Lattice constant a: calculated and measured

YSn3 (Pm-3m)
- calculated, LDA: 4.603 Å
- expt.: 4.667 Å (experimental value quoted from Kawashima et al.)

A15 Nb3Rh
- calculated, PBE: 5.16 Å
- calculated, r2SCAN: 5.148 Å
- calculated, PBEsol: 5.105 Å
- expt.: 5.137 Å (A15)
- expt.: 5.12 Å (A15)
- expt.: 5.115 Å (A15, quenched from 1000 C, X-ray diffraction)
- expt.: 5.132 Å

Re3N (P-6m2)
- calculated, PBEsol: 2.803 Å
- calculated, r2SCAN: 2.814 Å
- expt.: 2.811 Å

Li2RhAl (F-43m)
- calculated, PBEsol: 5.935 Å
- calculated, r2SCAN: 5.956 Å
- expt.: 6.011 Å (diffraction)

Cs2NbF6 (P-3m1)
- calculated, PBE: 6.447 Å
- calculated, PBEsol: 6.284 Å
- expt.: 6.366 Å (293 K, diffraction)

MgAgAs-type LuPtSb
- calculated, PBEsol: 6.454 Å
- calculated, r2SCAN: 6.492 Å
- calculated, PBE: 6.544 Å
- expt.: 6.457 Å (half-Heusler C1b)
- expt.: 6.468 Å (powder XRD)

Be2Hf (P6/mmm)
- calculated, r2SCAN: 3.778 Å
- expt.: 3.783 Å (AlB2 type, X-ray diffraction)

Mg2PrCu9 (P63/mmc)
- calculated, LDA: 4.913 Å
- expt.: 5.04 Å (hexagonal, ordered CeNi3-derived, 300 K, powder x-ray diffraction)